First-principles data

Crystal	Space group	System	Method	Remark	Result	experimental value
InRh₇	Fm3̄m	-	r2SCAN	without LO-TO splitting	top zone-centre optical mode 256 cm-1	-
LiInCu4	F-43m	-	PBEsol	-	density of states N(E) averaged over approximately EF ± 0.2 eV 0.435 states/eV per atom; arithmetic mean of the Voigt and Reuss shear moduli 37.67 GPa; modulus of elasticity (Hill average) 101.1 GPa; elastic stiffness c11 142.9 GPa; elastic stiffness c12 87.92 GPa; elastic stiffness c44 46.55 GPa	-
MgBaAsH	P3m1	at the lattice parameters of BaMgSbH	optB88-vdW	-	calculated bandgap energy 1.5 eV	-
hcp Ca	-	-	LDA	-	mean atomic volume 38 Å^3/atom	Ca (Fm-3m): volume 43.34 Å³/atom (diffraction)
B₂PAs	I4̄2d	uniaxially strained by -4.5% along [110]	EV93	doubtful	average high-frequency dielectric constant 9.447; isotropically averaged refractive index n(λ → ∞) 3.074	-
NiPd₂Hf	I4/mmm	-	PET-OMat-S (machine-learned potential)	-	incompressibility 173 GPa	-
RuHfK₂O₆	Fm3̄m	-	TPSS	doubtful: the cells may be in different spin or electronic states, so their differences needn't come from the stated change	density of states N(E) averaged over approximately EF ± 0.2 eV 0.452 states/eV per atom	-
TaHf₂S₂Se₄	P3m1	-	MS1	-	density of states N(E) averaged over approximately EF ± 0.2 eV 0.285 states/eV per atom	-
NiMoTi	I4mm	-	SevenNet-0 (machine-learned potential)	-	mean atomic volume 14 Å^3/atom	-
InIrS	Pmn2₁	-	MS2	-	hole effective mass (harmonic mean over directions) 0.608 m₀	-
AlCu₂BSe₄	I4̄	uniaxially strained by +1.5% along [001]	PET-MAD-S 1.6 (machine-learned potential)	-	lowest zone-centre optic mode frequency (negative when imaginary) 69.46 cm-1	-
MoN	P6₃/mmc	-	LDA	-	mean atomic volume 10 Å^3/atom	MoN (P63mc): volume 10.01 Å³/atom (diffraction)
NbLu₂LiO₆	R3	-	SOGGA	doubtful: it includes the strain energy of another functional's geometry	ΔEf -3.0 eV atom⁻¹	-
ZnTe	P6₄22	biaxial ε∥ = -1.2%, (112̄0) plane	bond-order (force field)	doubtful: it relaxed to a cell whose proportions differ from the given one's by over 8%	mean atomic volume 24 Å^3/atom	unstrained ZnTe (F-43m): volume 28.22 Å³/atom (diffraction)
PbFe	P6/mmm	-	r2SCAN	without LO-TO splitting	top zone-centre optical mode 224 cm-1	-
Rh₂TiV₃	P4mm	-	PET-OMat-S (machine-learned potential)	without LO-TO splitting	top zone-centre optical mode 335 cm-1	-
ordered Cs₀.₅K₀.₅HI₂	I422	at the lattice parameters of CsRbH₂I₄	MS2	-	calculated bandgap energy 4.1 eV	-
AgAuAl2O4	P-6m2	+3% uniaxial strain along [0001]	r2SCAN	without LO-TO splitting	top zone-centre optical mode 778 cm-1	-
MgZnO2	R-3m	-	LDA+U	without LO-TO splitting	top zone-centre optical mode 568 cm-1	-
RbTl2NbSe4	I-42m	-	r2SCAN	-	lowest zone-centre optic mode frequency (negative when imaginary) 25.83 cm-1	-
In₄Ni₃Cu	Im3̄m	-	LDA	-	density of states N(E) averaged over approximately EF ± 0.2 eV 0.344 states/eV per atom	-
NiLi₂O₂	P3̄m1	-	WC	-	calculated bandgap energy 1.2 eV	-
ordered MgS₀.₅Se₀.₅	P4̄m2	-	HSE06+BSE	-	refractive index at 589 nm including excitonic effects 2.354	-
TiZrHfS₆	Cm	uniaxially strained by +1.2% along [010]	rev-vdW-DF2	-	calculated direct gap Eg,dir 0.516 eV	-